[HSE] Li10BaLa4Al4SiO20 (space group I-42m, No. 121): heat of formation = -2.8 eV per atom
[r²SCAN] intermetallic Y2ScNi2 (space group R-3, No. 148): heat of formation = -0.3 eV per atom
[rev-vdW-DF2] CuAl3Si2O9 (space group Cm): heat of formation = -2.7 eV per atom
[r2SCAN+rVV10] indium telluride In3Te2 (space group R-3m, No. 166): heat of formation = -0.3 eV per atom
[r²SCAN] intermetallic ZrPtGa (space group P-62m, No. 189): heat of formation = -1.1 eV per atom
[r2SCAN+rVV10] zinc beryllium selenide ZnBeSe2 (space group P-4m2, No. 115): heat of formation = -0.9 eV per atom
[r²SCAN] ZrCuGe2 (space group P4/nmm): heat of formation = -0.5 eV per atom
[r²SCAN] intermetallic CoNi12Ga3 (space group Im-3m, No. 229): heat of formation = -0.2 eV per atom
[r²SCAN] Ba2BiGaO6 (space group Fm-3m): heat of formation = -2.2 eV per atom
[r2SCAN+U] manganese metagermanate (space group Pbca, No. 61): heat of formation = -2.0 eV per atom
[r2SCAN+rVV10] Mo3SiAs3 (space group P63/m, No. 176): heat of formation = -0.2 eV per atom
[revTPSS] HfGeS (space group P4/nmm): heat of formation = -1.2 eV per atom
[r²SCAN] molybdenum nitride Mo2N3 (space group P63/mcm, No. 193): heat of formation = -0.5 eV per atom
[r²SCAN] NaPt2Al4 (space group P-3m1): heat of formation = -0.8 eV per atom
[GGA-PBEsol] scheelite lutetium orthovanadate: heat of formation = -3.0 eV per atom
[r²SCAN] Ta2WB2C2 (space group P63/mmc, No. 194): heat of formation = -0.2 eV per atom
[r²SCAN] sodium palladium nitride Na2Pd2N (space group P4/mmm, No. 123): heat of formation = 0.0 eV per atom
[HSE] CuZn2InSe4 (space group I-42m): heat of formation = -0.7 eV per atom
[r2SCAN+rVV10] Cs2Au (space group P-3m1): heat of formation = -0.2 eV per atom
[r2SCAN+rVV10] YSiTe3 (space group R-3, No. 148): heat of formation = -0.9 eV per atom
[r²SCAN] copper tantalum sulfide CuTaS2 (space group P3m1, No. 156), no spin: heat of formation = -0.7 eV per atom
[r2SCAN+rVV10] thallium cadmium zinc fluoride Tl2CdZnF6 (space group P2/c, No. 13): heat of formation = -2.3 eV per atom
[r²SCAN] platinum digermanide (space group P21/c, No. 14): heat of formation = -0.3 eV per atom
[r²SCAN] sodium tin antimonide NaSn2Sb2 (space group R-3m, No. 166): heat of formation = -0.2 eV per atom
[vdW-DF3-opt2] aluminum sulfide (space group P321, No. 150): heat of formation = -1.1 eV per atom [lab value: Al2S3 (P61): formation enthalpy -724 kJ/mol (single crystal, 298 K)]
[r²SCAN] Ca2ZnAl2GeSi2 (space group P3m1, No. 156): heat of formation = -0.4 eV per atom
[r²SCAN] Sc3Hf2B4N3 (space group R-3m, No. 166): heat of formation = -1.5 eV per atom
[r2SCAN+rVV10] Zn4In3GaAs4Te4 (space group P1, No. 1): heat of formation = -0.4 eV per atom
[r²SCAN] B2 ScRh (space group Pm-3m): heat of formation = -1.1 eV per atom [lab value: formation enthalpy -189 kJ/mol]
[revTPSS] intermetallic NiCu2Al3 (space group P-3m1, No. 164): heat of formation = -0.4 eV per atom
[HSE06+D3] K2SeS4 (space group P212121, No. 19): heat of formation = -0.7 eV per atom
[r2SCAN+rVV10] manganese aluminum nitride Mn3AlN (space group Pm-3m, No. 221): heat of formation = -0.4 eV per atom